Simulation summary

| crystal | space group | case | theory | remark | result | experiment |
|---|---|---|---|---|---|---|
| Mo3Te8W | Imm2 | biaxially strained by -0.75% in the (010) plane | r2SCAN+rVV10 | - | cell length a 3.520 Å; unit-cell parameter b 28.53 Å; c-axis lattice parameter 6.097 Å; density ρ 8.096 g/cm3; ⟨d_NN⟩ 2.719 Å; d_min(Te–first shell) 2.719 Å | - |
| Al3Co4Ti | P4/mmm | biaxially strained by -1.2% in the (110) plane | DFT (r2SCAN) | - | cell length a 5.639 Å; c-axis lattice parameter 2.887 Å; density ρ 6.596 g/cm3; ⟨d_NN⟩ 2.445 Å; d_min(Co–first shell) 2.445 Å; distance from cobalt to the furthest atom in its first coordination sphere 2.480 Å | - |
| BaPtSi3 | I4mm | biaxially strained by -1.5% in the (001) plane | DFT (r2SCAN) | - | cell length a 4.356 Å; c-axis lattice parameter 10.20 Å; density ρ 7.153 g/cm3; ⟨d_NN⟩ 2.635 Å; d_min(Pt–first shell) 2.441 Å; distance from platinum to the furthest atom in its first coordination sphere 2.596 Å | unstrained BaPtSi3 (BaNiSn3 type, I4mm): a = 4.409, c = 10.013 Å |
| Pt5SbSc | P4/mmm | - | DFT (r2SCAN) | - | cell length a 4.021 Å; c-axis lattice parameter 7.487 Å; density ρ 15.67 g/cm3; ⟨d_NN⟩ 2.722 Å; d_min(Sc–first shell) 2.808 Å; distance from scandium to the furthest atom in its first coordination sphere 2.843 Å | - |
| Nb5W4 | I4/mmm | - | DFT (r2SCAN) | - | cell length a 9.731 Å; c-axis lattice parameter 3.224 Å; density ρ 13.05 g/cm3; ⟨d_NN⟩ 2.773 Å | - |
| CuNpOP | P4/nmm | uniaxial [001] strain of +1.6% | DFT-PBEsol | - | cell length a 3.700 Å; c-axis lattice parameter 8.187 Å; density ρ 10.30 g/cm3; ⟨d_NN⟩ 2.308 Å; d_min(O–first shell) 2.270 Å; distance from oxygen to the furthest atom in its first coordination sphere 2.270 Å | unstrained CuNpOP (P4/nmm): a = 3.773 Å (single crystal, 100 K, single-crystal X-ray diffraction) |
| Ag2GaInPt4 | P4/mmm | - | DFT (r2SCAN) | - | cell length a 2.944 Å; c-axis lattice parameter 29.80 Å; density ρ 15.18 g/cm3; ⟨d_NN⟩ 2.748 Å | - |
| AgBaBi | P63/mmc | - | DFT-PBEsol | - | cell length a 4.921 Å; c-axis lattice parameter 9.122 Å; density ρ 7.883 g/cm3; ⟨d_NN⟩ 3.109 Å; d_min(Ba–first shell) 3.643 Å; distance from barium to the furthest atom in its first coordination sphere 3.643 Å | a = 4.949, c = 9.132 Å (powder XRD) |
| Ga2GeMn5 | I-4m2 | biaxially strained by -1% in the (001) plane | DFT-PBEsol | not the ground state | cell length a 3.676 Å; c-axis lattice parameter 14.34 Å; density ρ 8.339 g/cm3; ⟨d_NN⟩ 2.550 Å; d_min(Mn–first shell) 2.537 Å; distance from manganese to the furthest atom in its first coordination sphere 2.607 Å | - |
| Al6Co8InSi | Fmmm | in the ferromagnetic phase | DFT-PBEsol | - | cell length a 5.784 Å; unit-cell parameter b 8.034 Å; c-axis lattice parameter 15.96 Å; density ρ 6.952 g/cm3; ⟨d_NN⟩ 2.437 Å | - |
| HfO8Ti3 | Immm | uniaxial [100] strain of -0.8% | hybrid DFT (HSE06) | - | cell length a 5.990 Å; unit-cell parameter b 6.560 Å; c-axis lattice parameter 6.615 Å; density ρ 5.751 g/cm3; ⟨d_NN⟩ 1.948 Å; d_min(O–first shell) 1.923 Å | - |
| alpha-tungsten carbide | - | biaxially strained by -0.75% in the (11-20) plane | DFT (r2SCAN) | - | cell length a 2.899 Å; c-axis lattice parameter 2.815 Å; density ρ 15.77 g/cm3; ⟨d_NN⟩ 2.186 Å; d_min(W–first shell) 2.186 Å; distance from tungsten to the furthest atom in its first coordination sphere 2.193 Å | unstrained WC (hP2, P-6m2): a = 2.91 Å; unstrained WC (hexagonal, P-6m2): density = 15.5 g/cm³ |
| AlGaNb2O8 | Cm | uniaxial [001] strain of -0.5% | DFT (r2SCAN) | - | cell length a 12.32 Å; unit-cell parameter b 3.788 Å; c-axis lattice parameter 6.523 Å; density ρ 4.695 g/cm3; ⟨d_NN⟩ 1.873 Å; d_min(O–first shell) 1.792 Å | - |
| CoPt | P-3m1 | -0.5% biaxial strain in the (0001) plane | DFT-PBEsol | - | cell length a 2.646 Å; c-axis lattice parameter 8.563 Å; density ρ 16.25 g/cm3; ⟨d_NN⟩ 2.503 Å; d_min(Co–first shell) 2.394 Å; distance from cobalt to the furthest atom in its first coordination sphere 2.646 Å | unstrained CoPt (phase not stated): density = 15.7 g/cm³ (X-ray density) |
| Ag3CoSc4 | P4/mmm | - | DFT-PBEsol | - | cell length a 3.221 Å; c-axis lattice parameter 13.97 Å; density ρ 6.441 g/cm3; ⟨d_NN⟩ 2.843 Å; d_min(Co–first shell) 2.718 Å; distance from cobalt to the furthest atom in its first coordination sphere 2.718 Å | - |
| Ag4SiGeS6 | P1 | +2% uniaxial strain along [100] | DFT (r2SCAN) | - | cell length a 6.658 Å; unit-cell parameter b 6.668 Å; c-axis lattice parameter 6.955 Å; density ρ 4.603 g/cm3; ⟨d_NN⟩ 2.269 Å; d_min(S–first shell) 2.080 Å | - |
| CdPb3Se4 | Amm2 | - | r2SCAN+rVV10 | - | cell length a 8.687 Å; unit-cell parameter b 4.160 Å; c-axis lattice parameter 12.17 Å; density ρ 7.930 g/cm3; ⟨d_NN⟩ 2.807 Å; d_min(Se–first shell) 2.674 Å | - |
| Se3TeTiZr | Cm | biaxially strained by -1% in the (100) plane | r2SCAN+rVV10 | - | cell length a 14.17 Å; unit-cell parameter b 3.692 Å; c-axis lattice parameter 6.404 Å; density ρ 5.568 g/cm3; ⟨d_NN⟩ 2.618 Å; d_min(Se–first shell) 2.553 Å | - |
| AsAuSn | C2 | - | DFT (r2SCAN) | - | cell length a 7.825 Å; unit-cell parameter b 6.537 Å; c-axis lattice parameter 6.649 Å; density ρ 8.583 g/cm3; ⟨d_NN⟩ 2.555 Å; conventional unit cell angle β 117.3 ° | - |
| Au2CuSn4 | C2/m | at 0.5 GPa | DFT (r2SCAN) | - | cell length a 12.75 Å; unit-cell parameter b 4.177 Å; c-axis lattice parameter 7.064 Å; density ρ 9.882 g/cm3; ⟨d_NN⟩ 2.694 Å; d_min(Sn–first shell) 2.702 Å | - |
| CoW5 | Cmmm | uniaxial [100] strain of -2.25% | DFT-PBEsol | - | cell length a 4.253 Å; unit-cell parameter b 13.05 Å; c-axis lattice parameter 3.201 Å; density ρ 18.29 g/cm3; ⟨d_NN⟩ 2.660 Å; d_min(Co–first shell) 2.661 Å | - |
| C4H6As10 | P21/c | under 1 GPa | r2SCAN+D3(BJ) | - | cell length a 3.965 Å; unit-cell parameter b 15.26 Å; c-axis lattice parameter 10.64 Å; density ρ 4.146 g/cm3; ⟨d_NN⟩ 1.690 Å; d_min(As–first shell) 1.510 Å | - |
| Al3In4Sb7 | R3m | biaxially strained by +1.5% in the (0001) plane | hybrid DFT (HSE06) | - | cell length a 4.582 Å; c-axis lattice parameter 76.86 Å; density ρ 4.965 g/cm3; ⟨d_NN⟩ 2.753 Å; d_min(In–first shell) 2.817 Å; distance from indium to the furthest atom in its first coordination sphere 2.839 Å | - |
| In2N7Sc2Y3 | I4/mmm | - | DFT (r2SCAN) | - | cell length a 3.362 Å; c-axis lattice parameter 32.91 Å; density ρ 6.110 g/cm3; ⟨d_NN⟩ 2.281 Å | - |
| GaInTi4 | C2/m | - | DFT (r2SCAN) | - | cell length a 9.992 Å; unit-cell parameter b 3.072 Å; c-axis lattice parameter 7.240 Å; density ρ 6.023 g/cm3; ⟨d_NN⟩ 2.795 Å; conventional unit cell angle β 111.1 ° | - |
| C2Mo2N3Si3 | R3m | under 16 GPa | DFT (r2SCAN) | - | cell length a 2.755 Å; c-axis lattice parameter 38.38 Å; density ρ 6.757 g/cm3; ⟨d_NN⟩ 1.959 Å; mean bond length between the Si site and its 6 nearest neighbours 1.921 Å | - |
| AlMnNi5 | P4/mmm | - | DFT-PBEsol | not the ground state | cell length a 3.489 Å; c-axis lattice parameter 6.763 Å; density ρ 7.573 g/cm3; ⟨d_NN⟩ 2.420 Å | - |
| Ge3HfLa2Rh4 | P-4m2 | - | DFT (r2SCAN) | - | cell length a 4.203 Å; c-axis lattice parameter 10.86 Å; density ρ 9.398 g/cm3; ⟨d_NN⟩ 2.670 Å | - |
| Co3NbTi2 | Amm2 | under 2.5 GPa | DFT-PBEsol | - | cell length a 4.238 Å; unit-cell parameter b 2.672 Å; c-axis lattice parameter 13.88 Å; density ρ 7.718 g/cm3; ⟨d_NN⟩ 2.478 Å; d_min(Ti–first shell) 2.400 Å | - |
| Ag3Co2Sc3 | P-62m | - | DFT (r2SCAN) | - | cell length a 7.038 Å; c-axis lattice parameter 3.173 Å; density ρ 7.030 g/cm3; ⟨d_NN⟩ 2.690 Å | - |
| double perovskite CoFeLa2O6 | R-3 | uniaxial [0001] strain of -1.5% | DFT (r2SCAN) | - | cell length a 5.514 Å; c-axis lattice parameter 12.99 Å; density ρ 7.118 g/cm3; ⟨d_NN⟩ 2.031 Å; d_min(La–first shell) 2.437 Å; distance from lanthanum to the furthest atom in its first coordination sphere 2.726 Å | - |
| BiSe3Sn | R-3 | biaxially strained by +1.6% in the (0001) plane | HSE06+D3 | - | cell length a 7.136 Å; c-axis lattice parameter 20.68 Å; density ρ 6.167 g/cm3; ⟨d_NN⟩ 2.641 Å; d_min(Bi–first shell) 2.967 Å; distance from bismuth to the furthest atom in its first coordination sphere 3.018 Å | - |